KO$_3$Br (R3m)
functional: r²SCAN+D3(BJ)-ATM
V/N: 17 Å3/atom
observed: volume = 16.95 Å³/atom (diffraction)

ordered PbS$_{0.4}$Se$_{0.6}$ (C2/m)
functional: PET-OMAD-S (machine-learned potential)
V/N: 27 Å3/atom

ZrSnSe$_4$ (P2/m)
functional: PBE+D3(BJ)
V/N: 25 Å3/atom

TiVP$_4$O$_{14}$ (P1)
functional: DFT (r2SCAN)
V/N: 13 Å3/atom